Computed values

Calculations on ZrMoNiSi3 (space group #38) (in the ZrHfNiSi3 lattice) with MACE-MPA-0 (machine-learned potential) yield a lowest optical phonon at the zone centre (negative if imaginary) of 114.2 cm⁻¹.

Calculations on Co3NiGeSi3 (space group #146) with GGA-PBEsol yield a density of states within about 0.2 eV of the Fermi level of 0.398 states/eV per atom, a shear modulus (Hill average) of 104.0 GPa, a Young's modulus (Hill average) of 269.3 GPa, an elastic constant C11 of 364.0 GPa, an elastic constant C12 of 145.9 GPa and an elastic constant C13 of 144.3 GPa.

Calculations on Zn4TeSeCl4 (space group C2/m) with rVV10 yield a volume of 23 Å³/atom.

Calculations on V2MoTe6 (space group #12) (ε = -2.25% along [010], all other strain components zero) with r2SCAN+D3(BJ) yield a computed band gap of 0.0 eV.

With GGA-PBEsol, we obtain for rock-salt InN (space group Fm-3m) (-1.6% biaxial strain in the (110) plane) a lowest optical phonon at the zone centre (negative if imaginary) of 274.4 cm⁻¹.

With PET-OMat-S+D3(BJ) (machine-learned potential), we obtain for trigonal K2SiH6 a bulk modulus of 24 GPa.

Calculations on Rb2CaMgF6 (space group Fm-3m) with r²SCAN yield a volume of 15 Å³/atom.

Calculations on Tl3In2Cl2Br3 (space group #8) ((001) in-plane biaxial strain of +2.4%) with HSE yield a lattice constant a of 15.94 Å, a lattice constant b of 4.808 Å, a lattice constant c of 11.18 Å, a density of 5.130 g/cm³, a mean distance to the nearest neighbour of 3.275 Å and a shortest distance from In to its first shell of neighbours of 3.231 Å.

Calculations on ordered Sn0.5Ge2.5C (space group #35) with r²SCAN yield a lowest optical phonon at the zone centre (negative if imaginary) of 87.79 cm⁻¹.

Calculations on Zr2Ni2Ga (space group Cmmm) with r²SCAN yield a volume of 16 Å³/atom.

Calculations on Cd3TeS2 (space group C2) with GGA-PBEsol (remark: doubtful: the cell and its end members may not have kept one structure) yield an energy of mixing from CdTe and CdS in the P3121 structure of 27.05 meV/atom.

With r²SCAN, we obtain for Ru2Ni2GeSi (space group #99) (in the Pt2Ni2GeSi lattice) a net moment of 0.6 μB/atom.

With GGA-PBEsol, we obtain for Ga4In2N2SbAs3 (space group #1) a bulk modulus of 80 GPa.

Calculations on antimonselite (Sb2Se3) ((100) in-plane biaxial strain of -2%) with r2SCAN+D3(BJ) yield a lowest optical phonon at the zone centre (negative if imaginary) of 17.44 cm⁻¹.

With HSE, we obtain for RuPtNiAl3 (space group P4mm) a density of states within about 0.2 eV of the Fermi level of 0.213 states/eV per atom.

With PET-OMAD-S (machine-learned potential), we obtain for PtGe (space group #198) an energy of formation of -0.3 eV/atom. When PtGe (Pnma) is measured, the formation enthalpy is -91 kJ/mol (by direct synthesis calorimetry).

With r2SCAN+rVV10, we obtain for BN (space group P-6m2) a density of 2.339 g/cm³, a mean distance to the nearest neighbour of 1.444 Å, a lattice constant a of 2.500 Å and a shortest distance from B to another atom of 1.444 Å. Measurements on it find a = 2.504, c = 6.661 Å (α, hexagonal). Measurements on BN (cubic, F-43m) find a density of 3.49 g/cm³ (polycrystal, compact pressed at 2440 C, no residual graphitic BN, water immersion).

With PET-MAD-S 1.6 (machine-learned potential), we obtain for CoGe2 (space group #64) ((100) in-plane biaxial strain of +3%) a volume of 15 Å³/atom.

With optB88-vdW, we obtain for TiSe2 (space group #186) ((0001) in-plane biaxial strain of +0.8%) a computed band gap of 0.0 eV. Measurements on unstrained TiSe2 (1T, normal state (1x1x1), P-3m1) find a band gap of 0.08 eV (300 K, ARPES).

Calculations on AlB4N5 (space group I-4m2) (-1% uniaxial strain along [110]) with r²SCAN yield an energy relative to the unstrained cell of 1.211 meV/atom and a uniaxial stress, positive in tension of -5.380 GPa.

Calculations on Cu2CrScO4 (space group #12) with PET-OMat-S (machine-learned potential) yield a volume of 12 Å³/atom.

Calculations on HfRhSi2 (space group #31) with AM05 yield a volume of 15 Å³/atom.

With OFR2, we obtain for GaBNAs (space group #187) a mean electron mass of 0.13 m_e.

With r2SCAN+rVV10, we obtain for VMoSe4 (space group #187) a lowest optical phonon at the zone centre (negative if imaginary) of 24.31 cm⁻¹.